DFT results

- Li2Mg3Ge2 in Ibam: r²SCAN mean atomic volume 18.9 A^3/atom
- tetragonal Zn₂Pd₂Sr in I4/mmm, no. 139: r2SCAN+rVV10 shear modulus 23 GPa, Young's modulus E 64 GPa
- rhombohedral LaCsS₂ in R-3m, no. 166: GGA-PBE calculated E_gap 2.53 eV
- simple hexagonal Ge: r²SCAN mean atomic volume 18.7 A^3/atom [experiment: Ge (Fd-3m): volume 22.64 Å³/atom (298 K, diffraction)]
- monoclinic BeMgSi₂N₄ in Pc, no. 7: an optimally tuned hybrid (PBE-based) offset of the lowest direct gap above the band gap, calculated with the optimally tuned hybrid 0.31 eV, SR exact-exchange weight from optimal tuning 29.3 %, second central moment of the Wannier function used in the tuning procedure 1.24 Å²
- orthorhombic SbOF in Pna2₁, no. 33: r²SCAN mean atomic volume 17.9 A^3/atom [experiment: SbOF (Pnma): volume 16.62 Å³/atom (diffraction)]
- rhombohedral Zr₂PtSe₆ in R-3, no. 148, no spin: r²SCAN mean atomic volume 25.9 A^3/atom
- rhombohedral CoLaH₆ in R-3m, no. 166: r²SCAN total magnetic moment per atom 0.00 μB/atom
- tetragonal Mn₄La₅Si₄H₆ in I4/mmm, no. 139, transition: Néel: r2SCAN disordered spins, mean field mean-field Néel temperature T_N from disordered spin configurations 1119 K
- cubic PdMnF₆ in Fm-3m, no. 225: r2SCAN+U ferromagnetic stabilization energy relative to the lowest competing magnetic order 65 meV per magnetic atom
- zircon-type VNdO₄: r2SCAN+rVV10 K0 133 GPa
- tetragonal Ga₂Pt₄Na in P4₂/mnm, no. 136: r²SCAN mean atomic volume 17.0 A^3/atom
- WC-type CrC in P-6m2, no. 187: r²SCAN mean atomic volume 8.2 A^3/atom
- monoclinic Tl₂HSBr in P2₁/m, no. 11: r2SCAN+rVV10 E_f -0.55 eV per atom
- triclinic Sr₁₂O₂₆ in P-1, no. 2: r²SCAN density 4.42 g/cm^3, energy relative to competing phases 26 meV atom⁻¹, cohesive energy of the solid 4.47 eV per atom
- trigonal Bi₂Sr₃ in P-3m1, no. 164: r2SCAN+rVV10 total magnetic moment per atom 0.00 μB/atom